Experiment gives CaFeOSe (Cmc21) an ordered moment of 3.52 μB (for Fe, 5 K, powder neutron diffraction). We ran HSE06 on CaFeOSe [P21] and found that its maximum site-projected spin moment is 3.534 μB.
When SnSeTe [P1] is calculated with optPBE-vdW, the calculated band gap Eg is 0.00 eV.